HfZrCO (R3m) / HSE06 hybrid DFT / V/N 12.5 Å³ per atom
Cu₂SbTe (P-6m2) / HSE06 hybrid DFT (remark: doubtful) / avg. Fermi velocity v_F 8.985 10⁵ m/s
ScFeO₃ (Amm2), fixed TiFeO₃ cell / DFT (PBEsol) / theoretical band gap 0.00 eV
La2AgZn3 (Cm) / SevenNet-l3i5 (machine-learned potential) / bulk elastic modulus 49 GPa
In2B3N5 (I-4m2), at 2 GPa / PET-OMat-S (machine-learned potential) / V/N 9.1 Å³ per atom
La₂S₃ (R-3c) / HSE06 hybrid DFT / V/N 29.6 Å³ per atom [measured: La2S3 (Pnma): volume = 25.78 Å³/atom (diffraction)]
ScZrRh6 (P4/mmm) / DFT (PBEsol) (remark: without LO-TO splitting) / maximum zone-center phonon frequency (no LO-TO splitting) 242 1/cm
KCdYF₆ (P312) / HSE06 hybrid DFT / electron effective mass 0.65 m₀
RhSn (P2₁3) / PET-OMat-S (machine-learned potential) / formation energy -0.45 eV per atom
CdInPSe (R3m) / DFT (PBEsol) / formation energy -0.37 eV per atom
La₆InPb₃ (Pmm2) / HISS (remark: doubtful: it relaxed to a cell whose proportions differ from the given one's by over 8%) / theoretical band gap 0.00 eV
In₄As₂NP (Cm), +3% axial strain in the [001] direction / BEEF-vdW / lowest q = 0 optical phonon frequency ν_opt (minus sign if imaginary) 35.20 1/cm
hexagonal YSi₂, +1.6% axial strain in the [0001] direction / SOGGA / lowest q = 0 optical phonon frequency ν_opt (minus sign if imaginary) 136.2 1/cm
W₂CGe (R3m) / r2SCAN meta-GGA / density of states within about 0.2 eV of the Fermi energy 0.493 states/eV per atom / avg. Fermi velocity v_F 5.420 10⁵ m/s / polarization-averaged intraband plasma energy 5.932 eV / ab-plane unscreened plasma frequency 6.053 eV / ω_p ∥ c 5.681 eV / orientation-averaged ρλ product 9.049 10⁻¹⁶ Ω m²
YNiZn₄ (P-6m2) / OFR2 / theoretical band gap 0.00 eV
La₄Ga₂N (I4/mmm) / rVV10 (remark: doubtful: it includes the strain energy of another functional's geometry) / formation energy -0.66 eV per atom